DFT results

Task: estimate the DFT-PBEsol result for CaAg3Ga2 (space group Cmmm) (-2% biaxial strain in the (001) plane).
Answer: cell volume per atom 18.5 Å3/atom

Task: estimate the LDA+U result for double perovskite BiErBa$_{2}$O$_{6}$ (fixed Ba$_{2}$ErSbO$_{6}$ cell).
Answer: largest local magnetic moment (spin contribution) 2.931 μ_B

Task: estimate the PBEsol+D3(BJ) result for Ga2Al3PSb4 (space group R3m).
Answer: cell volume per atom 26.2 Å3/atom

Q: What does DFT-PBEsol give for AgGa3As2Se2 (space group P-4m2) (remark: without LO-TO splitting)?
A: The highest Γ-point phonon frequency is 270 cm^-1.

Experiment gives MnSe2 (P-3m1) a saturation moment per atom of 1.3 μB (monolayer, film, approximate, MBE-grown on GaSe-seeded GaAs).
Task: estimate the DFT-PBEsol result for MnSe$_{2}$ (space group P6$_{3}$/mmc, #194) (remark: not the ground state).
Answer: magnetic moment 0.96 μB per atom

Task: estimate the DFT-r2SCAN result for half-Heusler IrTiAs (space group F-43m, #216) (remark: without LO-TO splitting).
Answer: highest Γ-point phonon frequency 259 cm^-1

Q: What does DFT (LDA) give for Zn$_{2}$Cd$_{2}$SeS$_{3}$ (space group C2, #5)?
A: The harmonic average of the effective mass of holes over crystal directions is 0.263 m0, the VRH shear modulus G is 25.43 GPa, the E$_{VRH}$ is 68.22 GPa, the Poisson's ratio from the Hill-averaged bulk and shear moduli is 0.341 and the longitudinal sound velocity v$_{l}$ (polycrystalline) is 4.602 km/s.

Task: estimate the DFT-r2SCAN result for Y2CuAl (space group P4/mmm).
Answer: ΔE$_{f}$ -0.35 eV atom⁻¹

Task: estimate the r²SCAN+D3(BJ) result for NbTaCSe$_{2}$ (space group P3m1, #156).
Answer: ΔE$_{f}$ -0.93 eV atom⁻¹

Task: estimate the DFT-r2SCAN result for InSeF (space group P6$_{3}$mc, #186).
Answer: harmonic average of the effective mass of holes over crystal directions 0.178 m0

Q: What does PBEsol+D3(BJ) give for GaGe$_{2}$Sb (space group I-42d, #122) (at a pressure of 4.5 GPa) (remark: doubtful: the gap is so narrow that the bands may be crossed or inverted)?
A: The calculated electronic band gap is 0.05 eV.

Task: estimate the DFT-HSE06 result for Br2 Cs3 F1 H1 Rb1 (space group Pm) (remark: doubtful: it includes the strain energy of another functional's geometry).
Answer: alloy formation enthalpy from the P2/m parent compounds Rb$_{4}$HFBr$_{2}$ and Cs$_{4}$HFBr$_{2}$ 5.542 meV/atom

Task: estimate the DFT-r2SCAN result for GaIn$_{2}$YN$_{4}$ (space group P3m1, #156).
Answer: ΔE$_{f}$ -0.54 eV atom⁻¹

Task: estimate the PET-OMAD-S (machine-learned potential) result for RuNb$_{2}$TiN$_{4}$ (space group Pmm2, #25) (remark: doubtful: the cell is unstable against strain in DFT).
Answer: bulk modulus B 263 GPa

Task: estimate the DFT (LDA) result for AlB2-type ZrB$_{2}$ (space group P6/mmm, #191).
Answer: softest optical mode frequency at q = 0 (negative if unstable) 468.4 cm^-1

Task: estimate the WC result for HfAu2In (space group Fm-3m) (remark: doubtful).
Answer: average electron speed at the Fermi level 7.985 10⁵ m/s

Task: estimate the WC result for Hf2InN (space group R3m).
Answer: density of electronic states g(E) within roughly 0.2 eV on either side of the Fermi level 0.384 states/eV per atom and average electron speed at the Fermi level 4.532 10⁵ m/s

Task: estimate the DFT-PBEsol result for InAlSSe$_{2}$ (space group Cc, #9).
Answer: cell volume per atom 25.6 Å3/atom

Task: estimate the DFT-PBEsol result for Zn$_{3}$PbSe$_{2}$Te$_{2}$ (space group Pm, #6).
Answer: bulk modulus B 40 GPa

Q: What does DFT-r2SCAN give for Zn$_{3}$Cd$_{2}$Te$_{5}$ (space group I-4m2, #119)?
A: The cell volume per atom is 31.1 Å3/atom.

Q: What does DFT-HSE06 give for SnCu$_{2}$GeAs$_{4}$ (space group I-4, #82)?
A: The ΔE$_{f}$ is 0.01 eV atom⁻¹.

Task: estimate the DD-PBE0 result for Al3As2Sb (space group I-4m2) (+2.25% biaxial strain in the (110) plane).
Answer: calculated electronic band gap 1.42 eV

Q: What does rev-vdW-DF2 give for Mg2SeI2 (space group P-3m1)?
A: The softest optical mode frequency at q = 0 (negative if unstable) is 47.04 cm^-1, the κ$_{l}$,avg (300 K) is 2.264 W/(m·K), the lattice thermal conductivity perpendicular to the c axis at 300 K is 3.084 W/(m·K) and the κ$_{l}$,avg (300 K, no isotope scattering) is 2.270 W/(m·K).

Measurements on NbGaSr2O6 (I4/m) find a band gap of 3.8 eV (powder, diffuse reflectance).
Q: What does DD-RSH-CAM give for NbGaSr$_{2}$O$_{6}$ (space group I4/m, #87)?
A: The calculated electronic band gap is 6.14 eV.